Simulation summary

crystal  symmetry  system  method  remark  result  measured
CsCl-type YIr  -  -  r²SCAN+D3  -  volume 19.7 Å³/atom  volume = 19.65 Å³/atom (diffraction)
PbVO3Cl  Pnma  -  r²SCANh  -  volume 16.1 Å³/atom  -
vacancy-ordered double perovskite Rb2SnBr6  -  -  GGA-PBEsol  -  volume 33.5 Å³/atom  -
1T-TiSe2  P-3m1  -  r²SCAN0  -  calculated electronic band gap 0.89 eV  band gap = 0.07 eV (1T, normal state (1x1x1), 300 K, earlier equilibrium experiments)
pyrite-type PtSb2  -  -  r2SCAN meta-GGA  -  cohesive energy per atom 4.12 eV atom⁻¹  -
stephanite (Ag5SbS4)  -  on the r2SCAN structure  DD-RSH-CAM with spin-orbit coupling  -  calculated electronic band gap 1.77 eV  band gap = 1.62 eV (stephanite, powder, diffuse reflectance spectroscopy)
PbFeO(BO3)  Pnma  -  r2SCAN meta-GGA  -  cohesive energy per atom 5.49 eV atom⁻¹  -
spinel MnFe2O4  Fd-3m  -  PBE+D3  D3 may have made this false  volume 10.6 Å³/atom  volume = 10.96 Å³/atom (diffraction)